Formula  Symmetry  Case  observed  Method  Remark  Result
demicheleite-(I) (BiSI)  Pnma  -  volume = 29.62 Å³/atom (diffraction)  rev-vdW-DF2  -  volume 30.8 Å³ per atom
Ca3CuO2F4  P4/mmm  -  -  r2SCAN  -  computed band gap 0.10 eV
Pb2HfSe4  Pbam  -  -  HSE06+D3  -  computed band gap 1.26 eV
FeVO4·H2O  C2/c  -  -  a study of an altermagnet's splitting in HSE06 (with r2SCAN+U's k-mesh correction)  from a coarse k-mesh  mean altermagnetic splitting in HSE06 0.083 eV
MnO2  I4/m  -  -  spin-polarised G0W0 from HSE06  -  margin from the conduction edge up to the lowest empty d level by G0W0 from HSE06 0.00 eV
Tl2ReBr6  Fm-3m  -  -  r2SCAN  -  largest atomic moment 1.95 μB; magnetisation 0.00 T; lead of parallel spins over the best other order -19 meV per magnetic atom
Na2Fe3F8  R-3m  -  -  r2SCAN+U  -  density 3.43 g/cm³; energy above competing phases 34 meV/atom
SrSi2O5  Pmn2_1  -  -  r2SCAN  -  volume 13.9 Å³ per atom
BiCdSe2Cl  Pnma  -  -  HSE06  -  computed band gap 2.26 eV
lithium tetrathiophosphate  P6_3mc  -  -  r2SCAN+rVV10  -  formation energy -1.05 eV per atom
Ti3Cd4C2  R-3m  non-spin-polarized  -  r2SCAN  -  density 7.19 g/cm³; cohesive energy 4.28 eV/atom; states at Fermi level 0.28 per eV per atom
silver orthothioantimonite  R3  -  Ag3SbS3 (R3c): volume = 21.94 Å³/atom (diffraction)  r2SCAN+rVV10  -  volume 23.6 Å³ per atom
Bi4OSe2  R-3m  -  -  a Pourbaix diagram (r2SCAN+rVV10, with tabulated energies of ions and oxides)  -  largest share of its atoms other than O and H that dissolve or leave as gas at pH 7 from −0.7 to 0.7 V 67 %; volume of the solids with oxygen that it turns into where it is least stable at pH 7 from −0.7 to 0.7 V, over its own 0.0; largest driving force to decompose in water at pH 7 from −0.7 to 0.7 V 0.84 eV per atom
RbLuW2O8  P4/nnc  -  -  HSE06  -  computed least direct gap 5.97 eV; density 6.88 g/cm³
LiNbO3-type ZnTiO3  R3c  -  -  r2SCANh  -  magnetic moment 0.00 μB per atom
KRu2P2  I4/mmm  -  -  r2SCAN  -  magnetic moment 0.00 μB per atom